DFT results

## Li₃TaSSe₃ (#160)
DD-r²SCANH results
theoretical widest gap near the Fermi level: 4.991 eV
theoretical gap between filled and empty levels: 4.991 eV

## AlBP₂ (#31), neutral V_{P} center (4-fold site), supercell of 32 atoms
TASK results
theoretical widest gap near the Fermi level: 0.577 eV
theoretical gap between filled and empty levels: 0.341 eV

## K₃TaNb₂O₉ (#6), Na_{K} center (site 3 of 3), 1 out of 6
r²SCAN results
theoretical widest gap near the Fermi level: 2.424 eV
theoretical gap between filled and empty levels: 2.424 eV

## Mg₂Cd₃S₃Se₂ (#44), Cl_{S} center (site 2 of 3), 1 out of 9
r²SCAN results
theoretical widest gap near the Fermi level: 1.626 eV
theoretical gap between filled and empty levels: 0.000 eV

## LiNbO3-type ZnSnO3 (R3c), Re substituting for Sn, 1 in 8
HSE06 results
theoretical widest gap near the Fermi level: 1.782 eV
theoretical gap between filled and empty levels: 1.358 eV
net spin moment of the cell: 3 μB
largest spin moment on one atom: 1.807 μB
measured: undoped ZnSnO3 (R3c): band gap = 3.4 eV

## 2H-SiC
LDA results
theoretical widest gap near the Fermi level: 2.154 eV
theoretical gap between filled and empty levels: 2.154 eV
measured: band gap = 3.2 eV (2H)

## Hf₃S₂SeTe₃, neutral Se_{Te} center in a sheet, supercell of 36 atoms
HSE06 results
theoretical widest gap near the Fermi level: 0.653 eV
theoretical gap between filled and empty levels: 0.653 eV

## Cd2HgZn3S6 (P3m1), neutral Hg-on-Zn antisite (site 2 of 3), 36-atom cell
RS-DDH results
theoretical widest gap near the Fermi level: 1.919 eV
theoretical gap between filled and empty levels: 1.919 eV

## beta-As₂Te₃, Cd_{As} center, 1 out of 14
r²SCAN+D3(BJ) results
theoretical widest gap near the Fermi level: 0.518 eV
theoretical gap between filled and empty levels: 0.000 eV
measured: undoped As2Te3 (C2/m): band gap = 1.0 eV (298 K)

## InAlPAs (#115)
HSE06 results
theoretical widest gap near the Fermi level: 2.033 eV
theoretical gap between filled and empty levels: 2.033 eV

## CdAs₂ (#92), neutral Hᵢ center, supercell of 24 atoms
HSE06 results
theoretical widest gap near the Fermi level: 1.100 eV
theoretical gap between filled and empty levels: 0.000 eV
measured: undoped CdAs2 (I4122): band gap = 1.0 eV (298 K)

## ZnS (#156)
PBEsol results
theoretical widest gap near the Fermi level: 2.118 eV
theoretical gap between filled and empty levels: 2.118 eV
measured: ZnS (cubic, F-43m): band gap = 3.8 eV (single crystal)

## Cd2HgTe3 (P-4m2), neutral Te vacancy (site 2 of 3), 24-atom cell
optB88-vdW results
theoretical widest gap near the Fermi level: 0.880 eV
theoretical gap between filled and empty levels: 0.880 eV

## InGa₃Se₃S, neutral Ga_{In} center in a sheet, supercell of 32 atoms
rVV10 results
theoretical widest gap near the Fermi level: 1.646 eV
theoretical gap between filled and empty levels: 1.646 eV

## Rb₂PdHg₂Cl₈ (#12)
HSE06 results
theoretical widest gap near the Fermi level: 3.516 eV
theoretical gap between filled and empty levels: 3.516 eV

## In4Se3S (R3m), neutral In vacancy (site 4 of 4), 32-atom cell
DSH results
remark: doubtful: the moment doesn't fit the electron count, so bands are partly filled on this k-mesh
theoretical widest gap near the Fermi level: 1.124 eV
theoretical gap between filled and empty levels: 0.000 eV
net spin moment of the cell: 0.750 μB
largest spin moment on one atom: 0.215 μB

## MgCd₂Zn₃Se₆ (#8)
mTASK results
theoretical widest gap near the Fermi level: 2.859 eV
theoretical gap between filled and empty levels: 2.859 eV

## In₄Ga₄PSb₇ (#6), neutral P_{Sb} center (site 4 of 7), supercell of 32 atoms
HSE06 results
theoretical widest gap near the Fermi level: 0.307 eV
theoretical gap between filled and empty levels: 0.307 eV

## Cu2Al2Se3Te (C2), P substituting for Se (site 2 of 2), 1 in 12
HSE06 results
theoretical widest gap near the Fermi level: 1.925 eV
theoretical gap between filled and empty levels: 0.000 eV

## Ba2In2O5 (Ima2), Si substituting for In (6-fold site), 1 in 8
PBEsol results
theoretical widest gap near the Fermi level: 0.687 eV
theoretical gap between filled and empty levels: 0.000 eV
measured: Ba2In2O5 (Ima2): optical gap = 2.94 eV (at an unstated temperature, by diffuse reflectance spectroscopy, on a polycrystal)

## half-Heusler ZrPdGe, Hf_{Zr} center, 1 out of 8
PBEsol results
theoretical widest gap near the Fermi level: 0.672 eV
theoretical gap between filled and empty levels: 0.672 eV

## BeZnGe₂N₄ (#82), Sn_{Ge} center (site 2 of 2), 1 out of 10
PBEsol results
theoretical widest gap near the Fermi level: 2.143 eV
theoretical gap between filled and empty levels: 2.143 eV

## orpiment (As₂S₃), Sb_{As} center (site 2 of 2), 1 out of 16
HSE06+D3(BJ) results
theoretical widest gap near the Fermi level: 2.674 eV
theoretical gap between filled and empty levels: 2.674 eV
measured: undoped As2S3 (monoclinic, P21/c): band gap = 2.5 eV

## Ag₂ZnSnS₃Te (#1), Bi_{Te} center, 1 out of 5
MGGAC results
remark: doubtful
theoretical widest gap near the Fermi level: 0.561 eV